DFT results

KLi$_{2}$P (Pmmn) (temperature: 300) was studied in DFT-HSE06, where its κ$_{L}$,c (300 K, BTE, HSE06) equals 1.59 W m⁻¹ K⁻¹.
Within DFT-HSE06, Rb$_{2}$HfO$_{3}$ (Pnma) (temperature: 300) is found to have a κ$_{L}$,c (300 K, BTE, HSE06) of 0.79 W m⁻¹ K⁻¹.
In the lab, LiInS2 (Pna21) shows a thermal conductivity of 7.6 W/(m K) (along c, 300 K). Within DFT-HSE06, orthorhombic LiInS$_{2}$ (temperature: 300) is found to have a κ$_{L}$,c (300 K, BTE, HSE06) of 7.51 W m⁻¹ K⁻¹.
NdCuO$_{2}$ (R$\bar{3}$m) (temperature: 300) was studied in DFT-HSE06, where its κ$_{L}$,c (300 K, BTE, HSE06) equals 21.28 W m⁻¹ K⁻¹.
Within DFT-HSE06, Sr3Sn2O7 (Cmc21) (temperature: 300) is found to have a κ$_{L}$,c (300 K, BTE, HSE06) of 2.96 W m⁻¹ K⁻¹.
Within DFT-HSE06, WTe$_{3}$O$_{12}$ (P$\bar{1}$) (temperature: 300) is found to have a κ$_{L}$,c (300 K, BTE, HSE06) of 28.01 W m⁻¹ K⁻¹.
Within DFT-HSE06, CaY$_{2}$Se$_{2}$S$_{2}$ (P2/m) (temperature: 300) is found to have a κ$_{L}$,c (300 K, BTE, HSE06) of 3.47 W m⁻¹ K⁻¹.
Within DFT-HSE06, Ag$_{3}$In$_{2}$GaSe$_{6}$ (C2) (temperature: 300) is found to have a κ$_{L}$,c (300 K, BTE, HSE06) of 1.18 W m⁻¹ K⁻¹.
matlockite-type BaIF (P4/nmm) (temperature: 300) was studied in DFT-HSE06, where its κ$_{L}$,c (300 K, BTE, HSE06) equals 0.77 W m⁻¹ K⁻¹.
MgGeP$_{2}$ (I$\bar{4}$2d) (temperature: 300) was studied in DFT-HSE06, where its κ$_{L}$,c (300 K, BTE, HSE06) equals 26.36 W m⁻¹ K⁻¹.
Within DFT-HSE06, HgGeTeO$_{6}$ (P312) (temperature: 300) is found to have a κ$_{L}$,c (300 K, BTE, HSE06) of 2.73 W m⁻¹ K⁻¹.
Within DFT-HSE06, YAlSe3 (Pm) (temperature: 300) is found to have a κ$_{L}$,c (300 K, BTE, HSE06) of 1.01 W m⁻¹ K⁻¹.
AgCd2InS4 (Pmn21) (temperature: 300) was studied in DFT-HSE06, where its κ$_{L}$,c (300 K, BTE, HSE06) equals 3.84 W m⁻¹ K⁻¹.
Hg$_{2}$CdSe$_{3}$ (Imm2) (temperature: 300) was studied in DFT-HSE06, where its κ$_{L}$,c (300 K, BTE, HSE06) equals 1.11 W m⁻¹ K⁻¹.
Ruddlesden–Popper Sr$_{3}$Ti$_{2}$O$_{7}$ (I4/mmm) (temperature: 300) was studied in DFT-HSE06, where its κ$_{L}$,c (300 K, BTE, HSE06) equals 2.62 W m⁻¹ K⁻¹.
When Nb2O5 (amorphous) is measured, the thermal conductivity is 1.1 W/(m K) (film, 298 K, after heating to 500 C, picosecond thermoreflectance). Within DFT-HSE06, R-Nb$_{2}$O$_{5}$ (temperature: 300) is found to have a κ$_{L}$,c (300 K, BTE, HSE06) of 10.65 W m⁻¹ K⁻¹.